Computed values

Nb5TaGe4 in P4/m / SevenNet-l3i5 (machine-learned potential) / volume per atom: 17 Å^3/atom
tetragonal N2OZr2 in No. 139 / DFT (r2SCAN) / volume per atom: 18 Å^3/atom
AlO3Sc perovskite / SevenNet-0 (machine-learned potential) / volume per atom: 10 Å^3/atom; vs measured: volume 9.30 Å³/atom (293 K, diffraction)
SrPb4Se2S3 in Immm / PET-OMat-S (machine-learned potential) / volume per atom: 29 Å^3/atom
monoclinic Ga2Ru8TaZr5 in No. 10 / PET-MAD-S 1.6 (machine-learned potential) / volume per atom: 16 Å^3/atom
CaGa3Al in I4mm / PET-OMat-S (machine-learned potential) / volume per atom: 21 Å^3/atom
orthorhombic AlCa2CuZn2 in No. 63 / DFT (r2SCAN) / volume per atom: 19 Å^3/atom
orthorhombic Fe3Ir3Ni in No. 63 / DFT (r2SCAN) (remark: not the ground state; doubtful) / volume per atom: 13 Å^3/atom